DFT results

## Fe5SiB2 (space group I4/mcm, tetragonal), (105) slab
DFT (r2SCAN) results
surface energy: 2.51 J/m²

## Mn2Fe5 (space group P-1, triclinic)
DFT (r2SCAN) results
bulk modulus: 122 GPa

## Ta2W5 (space group R-3m, rhombohedral)
DFT (r2SCAN) results
spin polarisation of the current, negative for the minority spin: 0.00 %
lowest plasma frequency of any direction: 5.61 eV
highest plasma frequency of any direction: 6.35 eV
resistivity times mean free path: 11.3 10⁻¹⁶ Ω m²
resistivity times mean free path, along the best axis: 10.8 10⁻¹⁶ Ω m²
resistivity times mean free path, along the worst axis: 12.4 10⁻¹⁶ Ω m²

## ReB26N27 (space group Cm, monoclinic)
r²SCAN+rVV10 results
energy of formation: -1.26 eV per atom

## TiMo4 (space group I4/m, tetragonal)
DFT (r2SCAN) results
remark: 62% if the elements aren't told apart
share of the equilibrium shape on its main form of face: 44.1 %

## Mo5Ge3 (space group I4/mcm, tetragonal), (001) slab
DFT (r2SCAN) results
surface energy: 1.85 J/m²

## RuIr3 (space group I4/mmm), (112) surface
DFT (r2SCAN) results
remark: on (112), O next to Ru, H to Ir
barrier to splitting adsorbed H2O in r2SCAN: 0.92 eV
barrier to splitting gaseous H2O in r2SCAN: 0.25 eV
energy of H2O's fragments side by side in r2SCAN: -0.17 eV
transition-state energy for splitting H2O in r2SCAN: 0.254 eV

## K4CdAs2 (space group R-3m, rhombohedral), (0001) slab
HSE06, as a correction to r²SCAN results
electron affinity by HSE06: 1.75 eV
ionisation energy by HSE06 at the most stable face: 2.95 eV

## Ni4B3 (space group Pnma, orthorhombic), aluminum interstitial defect
DFT (r2SCAN) results
change of the cell's net moment with one Al atom added: 0.00 μB

## Al2SbP (space group I-42d, tetragonal), nickel interstitial defect
r²SCAN, against HSE06's band edges results
defect's donor level, below the conduction-band bottom: 1.34 eV
defect's deepest level, from the nearer band edge: 0.47 eV

## Sc2AgIn (space group Fm-3m, cubic)
DFT (r2SCAN) results
shear modulus: 40 GPa
Young's modulus: 103 GPa

## pyrite ruthenium disulfide (space group Pa-3, cubic)
HSE06+D3 results
volume: 14.2 Å³ per atom
expt.: volume = 14.72 Å³/atom (diffraction)

## Y3VO6 (space group Ia-3)
r²SCAN+U results
energy of formation: -3.53 eV per atom

## Sr8Ca15MgSb16 (space group Cm, monoclinic)
HSEsol results
volume: 35.1 Å³ per atom

## Pr4C2Br5 (space group C2/m, monoclinic)
r²SCAN+rVV10 results
shear modulus: 15 GPa
Young's modulus: 40 GPa

## NdMoBO6 (space group P2_1/c, monoclinic), (100) slab
DFT (r2SCAN) results
remark: 4f levels left out
ionization potential: 8.93 eV

## MgCuAl3 (space group Pmma, orthorhombic)
r²SCAN+rVV10 results
bulk modulus: 87 GPa

## Bi2InTe4 (space group R-3m, rhombohedral)
DFT-LDA results
density: 7.92 g/cm³
energy above competing phases: 18 meV/atom
states at Fermi level: 0.53 per eV per atom

## Y6Pd2Zn (space group Immm)
DFT (r2SCAN) results
volume: 26.1 Å³ per atom

## Mg15CdTa8N24 (space group P1, triclinic)
r²SCANh results
net moment: 0.00 μB per atom

## ZnAlSbTe (space group Pmn21)
HSE06+D3 results
volume: 27.8 Å³ per atom

## scheelite zirconium germanate, (101) slab, slab: large
the study of adsorption in HSE06+D4 (starting from r²SCAN's structures) results
adsorption energy of CO by HSE06+D4: -0.62 eV

## MnFeGa (space group Pnma, orthorhombic), (210) slab
RPBE results
adsorption energy of H by RPBE: -0.62 eV
adsorption energy of OH by RPBE: -0.43 eV
adsorption energy of H less that of OH by RPBE: -0.19 eV

## BaSiN2 (space group Cmce, orthorhombic)
DFT (r2SCAN) results
energy of formation: -1.37 eV per atom